Simulation summary

Within r2SCAN0, wurtzite BP (+1% biaxial strain parallel to (10-10)) is found to have a calculated min. direct gap of 4.359 eV, a ΔE vs. the undeformed cell of 3.228 meV/atom and a mean biaxial stress (tension positive) of 4.735 GPa. In experiments on BP (F-43m), the smallest direct gap is 4.25 eV (film, photo- and electroreflectance).
YNaSeTe in R3m was studied in vdW-DF-C09, where its electron band mass equals 0.45 m_0.
AlGaN₂ in R3m ((0001)-plane biaxial strain: +3.6%, cell clamped out of plane) was studied in optB88-vdW, where its ΔE vs. the undeformed cell equals 39.62 meV/atom and its mean biaxial stress (tension positive) equals 14.72 GPa.
Within DFT-r2SCAN, WVAl in P3m1 is found to have a D(E) averaged from about 0.2 eV below to about 0.2 eV above EF of 0.346 states/eV per atom, a mean Fermi speed of 4.261 10⁵ m/s, an orientationally averaged unscreened plasma frequency of 3.781 eV, a bare in-plane plasma frequency ωp,ab of 4.026 eV, a Drude plasma energy ħω_p along the c axis of 3.236 eV and a product of resistivity and electron mean free path, averaged over directions of 18.14 10⁻¹⁶ Ω m².
SnMgPbSe₃ in Imm2 was studied in DFT-r2SCAN (remark: doubtful), where its harmonic average of the effective mass of holes over crystal directions equals 0.299 m_0.
Within GFN1-xTB (tight binding), Ge3SnC4 in P-6m2 is found to have a calculated min. direct gap of 1.543 eV.
AlBAs₂ in P-4m2 (-0.75% biaxial strain parallel to (001)) was studied in RS-DDH, where its calculated band gap equals 1.13 eV.
SnNi₅ in C2/m was studied in DFT-HSE06, where its elastic-constant Debye temperature TD equals 374.1 K.
Within DFT-r2SCAN, SnCdGeO₅ in C2/c is found to have a formation energy from the elements of -1.73 eV/atom.
Within DFT-HSE06, Rb2CsTcO4 in I-4 is found to have a calculated min. direct gap of 2.602 eV.
Within revM11, SnMgNa₂Br₆ in R3 is found to have a calculated min. direct gap of 8.581 eV.
NiSc₂Sb in Amm2 was studied in r2SCAN+rVV10, where its V/N equals 19.9 Å³ per atom.